Computed values

When Si2CO6 (C2) (-2% uniaxial strain along [010]) is calculated with HSE06@PBE, the theoretical E_gap is 8.14 eV.

We ran HSE06@PBE on BaSnF4 (P4/nmm) (+1% uniaxial strain along [110]) and found that its theoretical E_gap is 4.36 eV.

We ran DFT (LDA) on TiRu3O8 (C2/m) (-3% uniaxial strain along [001]) and found that its theoretical E_gap is 0.00 eV.

We ran PBE0@PBE on ordered Ge0.5Si0.5C (R3m) (+0.5% (11-20) biaxial strain) and found that its theoretical E_gap is 2.84 eV.

When Ge2SbBiTe5 (P3m1) is calculated with HSE06@PBE, the theoretical E_gap is 0.66 eV.

When ordered W0.5Mo0.5S2 (P-6m2) (-1.5% (0001) biaxial strain) is calculated with GW (G0W0@LDA), the theoretical E_gap is 1.31 eV. In experiments on unstrained W0.5Mo0.5S2 (alloy, P63/mmc), the band gap is 1.4 eV (photoluminescence at ambient conditions).

When NbW (Cmmm) ([010] axis strained by +1.5%, remaining dimensions unchanged) is calculated with optB88-vdW, the theoretical E_gap is 0.00 eV.

We ran HSE06@PBE on Bi2Se3 (Pnma) (-1.6% (010) biaxial strain) and found that its theoretical E_gap is 1.22 eV. Experimentally, unstrained Bi2Se3 (tetradymite, R-3m) has a band gap of 0.27 eV (298 K).

When a 2D sheet of GaS (+1.5% in-plane uniaxial strain perpendicular to the shortest lattice vector) is calculated with PBE+D4, the theoretical E_gap is 2.47 eV.

We ran DFT-PBE on ordered Ta0.5Nb0.5P (C2) (-1% (010) biaxial strain) and found that its theoretical E_gap is 0.00 eV.

We ran HSE06@PBE on BiSbCl3I3 (P3) and found that its theoretical E_gap is 2.87 eV.

We ran DFT (LDA) on Mg5ZnO6 (Cmmm) (-1% (001) biaxial strain) and found that its theoretical E_gap is 2.91 eV.

We ran SCAN on hexagonal ZnSe and found that its theoretical E_gap is 1.83 eV. As measured, ZnSe (P63mc) has a band gap of 2.8 eV (wurtzite).

When AgAuSe (P63/mmc) is calculated with DFT-r2SCAN (remark: doubtful: it relaxed to a cell whose proportions differ from the given one's by over 8%), the theoretical E_gap is 0.00 eV.

When chalcopyrite In0.5Ga0.5P (I-42d) (-3% (001) biaxial strain) is calculated with HSE06@PBE, the theoretical E_gap is 2.06 eV. In the lab, In0.5Ga0.5P (phase not stated) shows a band gap of 1.83 eV (p-type).

When In2VCS (P-6m2) is calculated with HSEsol, the theoretical E_gap is 0.00 eV.

When TaNb2C3 (Immm) (under +3% shear between [010] and [100]) is calculated with DFT-r2SCAN, the theoretical E_gap is 0.00 eV.

When Mg3Se2Te (P3m1) (-1.5% biaxial strain in the (0001) plane) is calculated with WC, the theoretical E_gap is 1.61 eV.

When Zr2PbSiO8 (I-4m2) (+0.8% [001] uniaxial strain) is calculated with PBE0@PBE, the theoretical E_gap is 4.53 eV.

We ran HSE06+D3(BJ) on Ag3Cu3N2 (P-4m2) and found that its theoretical E_gap is 1.37 eV.

We ran DFT-HSE06 on Be2ScN2Cl (P-6m2) and found that its theoretical E_gap is 1.31 eV.

We ran r2SCAN+D4 on Sr3SSe2 (P-6m2) (lattice parameters set to Ca3SSe2 values) and found that its theoretical E_gap is 2.31 eV.

We ran HSE06@PBE on Sr2PbZrO6 (Fm-3m) (P = 5 GPa) and found that its theoretical E_gap is 4.68 eV.

When ordered InAs0.5Sb0.5 (P3m1) (lattice parameters set to In2PSb values) is calculated with SCAN, the theoretical E_gap is 0.00 eV. Experiment gives InAs0.5Sb0.5 (alloy, zinc blende, F-43m) a band gap of 0.11 eV (film, 5 K, magneto-infrared transmission).